- Li2O (space group #62), +1.2% biaxial strain in the (001) plane: r2SCAN (remark: without LO-TO splitting) ω_max(Γ) 679 cm⁻¹; vs experiment: unstrained Li2O (antifluorite, Fm-3m): highest zone-centre phonon 520 cm⁻¹ (powder, Raman spectroscopy)
- tetragonal scheelite LuNbO4: mBJ computed band gap 4.75 eV